Calculated properties

Compound	Space group	System	Method	Volume [Å^3/atom]	experimental value
orthorhombic AgCu2Sn	Pmm2, orthorhombic	-2.25% uniaxial strain along [001]	PBEsol	15.3	-
forsterite (Mg2SiO4)	Pnma	at 6 GPa	rigid-ion Morse (force field)	10.1	Mg2SiO4 (Pnma) at ambient pressure: volume = 10.31 Å³/atom (77 K, diffraction)
monoclinic GeO2	Cc, monoclinic	+0.75% biaxial strain in the (001) plane	PET-OMAD-S (machine-learned potential)	16.5	unstrained GeO2 (P42/mnm): volume = 9.20 Å³/atom (diffraction)
rhombohedral ordered CdSe0.5Te0.5	R-3m, rhombohedral	+2.4% uniaxial strain along [0001]	PBE	26.4	-